Computed values

rigid-ion Morse (force field) predicts that t-ZrO₂ (+2% axial strain in the [001] direction) (remark: doubtful; without LO-TO splitting) has a maximum zone-center phonon frequency (no LO-TO splitting) of 718 cm-1. When unstrained ZrO2 (tetragonal, P42/nmc) is measured, the highest zone-centre phonon is 648 cm⁻¹ (powder, Raman spectroscopy).

SevenNet-0+D3(BJ) (machine-learned potential) predicts that rhombohedral Ga₄TeSeS₂ in R3m has a bulk modulus of 21 GPa.

GGA-PBEsol predicts that orthorhombic TaNbAsP in Pmm2 (-0.8% axial strain in the [010] direction) has a d_max from P to its first coordination shell of 2.544 Å and an average lateral strain of 0.297 %.

GGA-PBEsol predicts that tetragonal Ba₂AlTaO₆ in P4/mmm (in the unit cell of Ba₂FeTaO₆) has a calculated bandgap of 0.99 eV.